Simulation summary

crystal & symmetry & system & expt. & functional & remark & result \\
\hline
4H-Ag & P63/mmc & (0001) facet, 4.7 Å film & Ag (Fm-3m): mean surface energy 1.13 J/m² (solid-vapor interface) & SCC-DFTB (tight binding) & doubtful: the k-mesh, or the interpolation on it, may be too coarse & surface formation energy 1.0 J/m2 \\
skippenite (Bi2Se2Te) & R-3m & isolated sheet, 1 layer & bulk Bi2Se2Te (alloy, R-3m): band gap 0.25 eV (ARPES at 10-80 K) & LDA (VWN) & - & calculated electronic band gap 1.1 eV \\
rhombohedral In2SeS & R3m & isolated sheet, 4 layers & - & r2SCAN+D3(BJ) & doubtful & ionization potential (IP) 6.1 eV \\
rhombohedral Hf2CO & R-3m & (10-10) facet, 5.6 Å film & - & GGA-PBE & - & near-Fermi-level density of states (DOS, window half-width ≈ 0.2 eV) 0.495 states/eV per atom \\
cubic NaTl & Pm-3m & (110) facet, 13.6 Å film & - & MACE-MPA-0 (machine-learned potential) & - & surface formation energy 0.3 J/m2 \\
monoclinic CoPt2NiSi4 & Pm & Cu-on-Ni substitution, 1 in 4 & - & LDA & - & near-Fermi-level density of states (DOS, window half-width ≈ 0.4 eV) 0.271 states/eV per atom \\
HfGe2Si3N8 & Cm & - & - & LDA & doubtful: the cell and its end members may not have kept one structure & mixing enthalpy with respect to Imm2 Ge3Si3N8 and Imm2 Hf3Si3N8 71.49 meV/atom \\
monoclinic HfTiN2Cl2 & P21/m & isolated sheet, 2 layers & - & PBE+D3(BJ) & - & average nearest-neighbour interatomic distance 2.187 Å; distance between the outermost atomic planes 13.64 Å; average interlayer spacing 7.935 Å \\
I-Cu2WS4 & - & isolated sheet, 2 layers & - & LDA & - & E_vac − E_CBM 4.4 eV \\
hexagonal NbMoSe4 & P-6m2 & As-on-Se substitution (next to 3 Nb), 2.78% As & - & PBE+D3(BJ) & - & near-Fermi-level density of states (DOS, window half-width ≈ 0.4 eV) 0.378 states/eV per atom \\
orthorhombic InS & Pnnm & - & a = 4.451, b = 10.65, c = 3.946 Å (orthorhombic, single crystal, 275 K, single-crystal X-ray diffraction, on the paper's own axes) & GGA-PBEsol & - & lattice parameter along the a axis 4.357 Å; unit cell dimension b 10.70 Å; c-axis length 3.952 Å \\
ZnSnAs2 & R3m & neutral Zn vacancy, 28-atom cell, from the pure elements & - & GGA-PBEsol & - & formation energy 2.0 eV \\
tetragonal HfZrSi2O8 & I-4m2 & - & - & GGA-PBEsol & - & lattice parameter along the a axis 6.590 Å; c-axis length 5.973 Å; volumetric mass density 5.812 g/cm3; average nearest-neighbour interatomic distance 1.713 Å; mean interatomic distance between silicon and its 4 nearest neighbouring atoms 1.632 Å \\
zinc-blende SiSn & - & (110) facet, 12.7 Å film, hydrogen-capped & - & LAK & - & ionization potential (IP) 4.7 eV \\
Pd & Fm-3m & - & - & r²SCAN & - & near-Fermi-level density of states (DOS, window half-width ≈ 0.4 eV) 1.758 states/eV per atom \\
akimotoite (MgSiO3) & R-3 & (0001) surface, 13.7 Å film & - & HSE06@PBE & - & E_vac − E_CBM 0.9 eV \\
trigonal ZrVN2 & P-3m1 & Ta-on-Zr substitution, under -4.5% of biaxial strain in the (0001) plane (on the ordered crystal's own axes), 1 in 9 & - & GGA-PBEsol & - & near-Fermi-level density of states (DOS, window half-width ≈ 0.4 eV) 0.518 states/eV per atom \\
GaN & - & - & band gap 3.4 eV (wurtzite, optical) & r²SCAN & - & calculated electronic band gap 2.5 eV \\
Ga4AlP5 & Imm2 & (100) surface, 5.8 Å film & - & GGA-PBEsol & - & ionization potential (IP) 5.5 eV \\
Ga2Al2P3As & R3m & (11-20) surface, 5.9 Å film & - & LDA & - & ionization potential (IP) 5.6 eV \\
orthorhombic GaAl2As3 & Imm2 & (100) facet, 6.0 Å film & - & HSE & - & calculated electronic band gap 0.8 eV \\
monoclinic SnGeSSe & Pm & neutral S vacancy (next to 2 Ge and 1 Sn), 32-atom cell, from the pure elements & - & r²SCAN & doubtful: it includes the strain energy of another functional's geometry & formation energy 2.3 eV \\
tetragonal Ti2Nb2C3N & I4/mmm & - & - & r²SCAN & doubtful: it includes the strain energy of another functional's geometry & mixing enthalpy with respect to P4/mmm TiNbN2 and P4/mmm TiNbC2 -47.45 meV/atom \\
fluorite-type LaH2 & Fm-3m & (110) surface, 9.9 Å film & - & GGA-PBEsol & - & electron work function 1.9 eV \\
rhombohedral WSiC2 & R3m & (11-20) facet, 6.2 Å film & - & GGA-PBEsol & doubtful: it includes the strain energy of another functional's geometry & surface formation energy 2.2 J/m2 \\
θ-TaN & P-6m2 & - & a = 2.934, c = 2.883 Å (powder XRD refinement); TaN (hexagonal, P-62m): density 14.36 g/cm³ (theoretical (X-ray) density) & r²SCAN & - & lattice parameter along the a axis 2.941 Å; c-axis length 2.889 Å; volumetric mass density 14.96 g/cm3; average nearest-neighbour interatomic distance 2.229 Å; minimum nearest-neighbour distance 2.229 Å \\
trigonal Hf2Zr3NbN6 & P3m1 & Ta-on-Zr substitution (site 3 of 3), 16.7% Ta & - & GGA-PBEsol & - & lattice parameter along the a axis 3.095 Å; c-axis length 16.35 Å; average distance from the dopant site to its 6 nearest neighbors 2.220 Å; ΔV_atom/V_atom -1.042 % \\
beta-FeB & - & (001) facet, 4.0 Å film & - & GGA-PBEsol & - & surface formation energy 3.2 J/m2 \\
dhcp Al & - & (0001) facet, 16.5 Å film & bulk Al (phase not stated): band gap 0 eV (a metal, no gap) & GGA-PBEsol & - & calculated electronic band gap 0.0 eV \\
perovskite RbMnF3 & - & - & a = 4.25 Å & GGA-PBE & - & lattice parameter along the a axis 4.287 Å \\
hexagonal WMoS4 & P-6m2 & vanadium-on-W substitution, 1 in 4 & - & PBE+D3(BJ) & - & calculated energy of the lowest unoccupied state relative to the highest occupied state 0.000 eV \\
Li2TaNbO6 & R3 & - & - & r²SCAN & doubtful: it includes the strain energy of another functional's geometry & heat of formation -2.9 eV per atom \\